Task: estimate the PBEsol result for the (100) surface of LiYAlSi2 (Imm2) (6.0 Å film) (remark: doubtful: it includes the strain energy of another functional's geometry).
Answer: surface energy 1.2 J/m2

Task: estimate the r2SCAN+rVV10 result for a sheet of Ga2SeS (C2/m) (1 ML).
Answer: electron effective mass 0.20 m_e

Q: What does PBEsol give for the (11-20) surface plane of Pb4SnSe4Te (R3m) (thickness t = 8.7 Å)?
A: The ionization potential is 4.6 eV.

Q: What does PBEsol give for Va_N^0 (site 2 of 8) in GeSi5N8 (Pm) (28-atom supercell)?
A: The net spin moment of the cell is 0.968 μB and the largest spin moment on one atom is 0.201 μB.

Q: What does PBEsol give for the (100) surface plane of RuPd2NiGe2 (P4/nmm) (thickness t = 7.3 Å)?
A: The calculated band gap is 0.0 eV.

Q: What does vdW-DF-C09 give for InGaNSb (R3m)?
A: The density of states within about 0.2 eV of the Fermi level is 0.200 states/eV per atom.

Q: What does RPBE give for O_N (next to 1 P) in TiPN3 (Amm2) (1-in-18 replacement) (remark: doubtful: it includes the strain energy of another functional's geometry)?
A: The substitution energy is -2.5 eV.

Task: estimate the PBE result for wolframite-type magnesium tungsten oxide (P2/c).
Answer: formation energy -2.4 eV/atom
As measured, MgWO4 (P2/c) has a formation enthalpy of -1515.9 kJ/mol (monoclinic, 298.15 K).

Task: estimate the PBEsol result for Li8SiGeO8 (Amm2).
Answer: volume 9 Å³/atom

Task: estimate the PBE result for the (11-20) surface of CaCuAlSb2 (P3m1) (8.8 Å film) (remark: doubtful: it includes the strain energy of another functional's geometry).
Answer: surface energy 0.5 J/m2

Task: estimate the PBEsol result for the (110) surface of HfZrC2 (P4/mmm) (7.0 Å film).
Answer: density of states within about 0.2 eV of the Fermi level 0.198 states/eV per atom

Q: What does r2SCAN+D3(BJ) give for Ga3Al9O16N2 (P1) (closely spaced dopants) (remark: doubtful: it includes the strain energy of another functional's geometry)?
A: The interaction energy of the pair (negative for attraction) is 0.489 eV.

Task: estimate the r2SCAN result for the (100) surface plane of umangite (Cu3Se2) (thickness t = 6.2 Å).
Answer: density of states within about 0.2 eV of the Fermi level 0.690 states/eV per atom

Task: estimate the PBE result for Va_Al^0 (6-fold site) in theta-aluminium oxide (30-atom supercell).
Answer: net spin moment of the cell 3 μB and largest spin moment on one atom 0.424 μB

Q: What does r2SCAN give for Pd3Ni (C2/c)?
A: The magnetic moment is 0.5 μB/atom.

Task: estimate the AM05 result for the (001) surface plane of KNiS2 (C2/c) (thickness t = 5.1 Å).
Answer: surface energy 0.5 J/m2

Task: estimate the PBE result for Ca_Na in NaBaPdH3 (P63/mmc) (1-in-6 replacement).
Answer: net spin moment of the cell 0.989 μB and largest spin moment on one atom 0.071 μB

Task: estimate the PET-MAD-S 1.6 (machine-learned potential) result for Ba_La in LaVGe3 (P63/mmc) (1-in-6 replacement).
Answer: substitution energy 1.2 eV

Task: estimate the r2SCAN result for ScPb2NbO6 (Amm2).
Answer: lattice constant a 8.063 Å, lattice constant b 5.841 Å, lattice constant c 5.946 Å, density 7.688 g/cm³, mean distance to the nearest neighbour 2.033 Å and mean distance from Nb to its 4 nearest neighbours 1.908 Å

Q: What does PBEsol give for MgZnO2 (Cmmm)?
A: The calculated band gap is 1.9 eV.
Measurements on MgZnO2 (alloy, P63mc) find a band gap of 4.5 eV (film).

Q: What does SevenNet-0 (machine-learned potential) give for KTlTiF6 (P3m1)?
A: The bulk modulus is 24 GPa.

Task: estimate the PBEsol result for dhcp aluminum (at a (0001) biaxial strain of +2%).
Answer: lattice constant a 2.893 Å and lattice constant c 9.204 Å

Q: What does PBE give for the (001) surface plane of TaNb2C3 (Immm) (thickness t = 4.8 Å)?
A: The mean distance to the nearest neighbour is 2.179 Å, the distance between the film's outermost nuclei is 3.158 Å and the shortest distance between two atoms is 2.122 Å.

Q: What does PBE give for the (110) surface plane of triiron aluminide (Fe3Al) (Fm-3m) (thickness t = 4.1 Å)?
A: The mean distance to the nearest neighbour is 2.436 Å, the distance between the film's outermost nuclei is 2.258 Å and the shortest distance between two atoms is 2.390 Å.

Task: estimate the rev-vdW-DF2 result for a sheet of alpha-germanium monoselenide (Pnma) (2 layers thick).
Answer: cleavage energy 0.5 J/m2

Q: What does LDA give for Pd4Ag5Sn3 (P3m1) (remark: doubtful: it includes the strain energy of another functional's geometry)?
A: The formation energy is -0.2 eV/atom.

Q: What does HSE06@PBE give for the (11-20) surface plane of AlBNP (P3m1) (thickness t = 7.9 Å)?
A: The calculated band gap is 2.5 eV.

Task: estimate the PBEsol result for ZnTe (F-43m).
Answer: highest zone-centre vibration of the computed cell 183.9 cm⁻¹

Task: estimate the r2SCAN result for a sheet of Sb4AsTe4Br (remark: doubtful).
Answer: ionization potential 5.4 eV

Q: What does PW91 give for a sheet of InGa5S6 (remark: doubtful)?
A: The ionization potential is 6.4 eV.

Task: estimate the HSE06 result for a (0001) film of bismuth (Bi) (t ≈ 8 Å, outermost Bi atoms replaced with Sn) (remark: doubtful: this k-mesh is coarse for a metal).
Answer: work function 4.3 eV

Q: What does PBE give for the (110) surface plane of MnZn (Pm-3m) (thickness t = 6.2 Å) (remark: doubtful: it includes the strain energy of another functional's geometry)?
A: The surface energy is 1.5 J/m2.